Rb2CO3 (P21/c): calculated and measured properties

### Formation energy
| source | value | notes |
|---|---|---|
| DFT-PBEsol | -1.806 eV/atom | calculated |
| B3LYP | -1.853 eV/atom | calculated |
| DFT-PBE | -1.743 eV/atom | calculated |
| MACE-MPA-0 (a learned potential that was trained on PBE), at its own relaxed structure and not DFT's | -1.698 eV/atom | calculated |
| vdW-DF3-opt2 | -1.886 eV/atom | calculated |
| DFT-HSE06 | -1.787 eV/atom | calculated |
| r2SCAN+D3 | -1.923 eV/atom | calculated |
| DFT-r2SCAN | -1.885 eV/atom | calculated |
| r2SCANh | -1.888 eV/atom | calculated |
| HSE06+D3 | -1.896 eV/atom | calculated |
| PBE0 | -1.798 eV/atom | calculated |
| revTPSS | -1.733 eV/atom | calculated |
| MS2 | -1.764 eV/atom | calculated |
| BEEF-vdW, with its ensemble's spread | -1.783 eV/atom | calculated |
| lab | -269.6 kcal/mol, or -1.949 eV/atom | formation enthalpy, 298 K |

### Volume
| source | value | notes |
|---|---|---|
| DFT-HSE06 | 18.74 Å³/atom | calculated |
| revTPSS | 18.95 Å³/atom | calculated |
| LAK | 17.47 Å³/atom | calculated |
| optB88-vdW | 17.59 Å³/atom | calculated |
| AM05 | 18.94 Å³/atom | calculated |
| DFT-r2SCAN | 17.98 Å³/atom | calculated |
| r2SCANh | 17.9 Å³/atom | calculated |
| DFT (LDA) | 16.29 Å³/atom | calculated |
| DFT-PBEsol | 17.98 Å³/atom | calculated |
| PBE0 | 18.75 Å³/atom | calculated |
| PET-OMATPES (a learned potential that was trained on r2SCAN), at its own relaxed structure and not DFT's | 17.95 Å³/atom | calculated |
| DFT-PBE | 19.37 Å³/atom | calculated |
| PET-OMat (a learned potential that was trained on PBE), at its own relaxed structure and not DFT's | 19.29 Å³/atom | calculated |
| vdW-DF2 | 18.66 Å³/atom | calculated |
| lab | 17.97 Å³/atom | diffraction |
| lab | 17.98 Å³/atom | diffraction |

### Static dielectric constant
| source | value | notes |
|---|---|---|
| DFT-r2SCAN | 6.39 | calculated |
| lab | 6.7 | 292 K, at 0.167 MHz |

### Density
| source | value | notes |
|---|---|---|
| r2SCAN+rVV10 | 3.71 g/cm³ | calculated |
| DFT-r2SCAN | 3.56 g/cm³ | calculated |
| lab | 3.5 g/cm³ | - |
| lab | 3.47 g/cm³ | - |
| lab | 3.545 g/cm³ | - |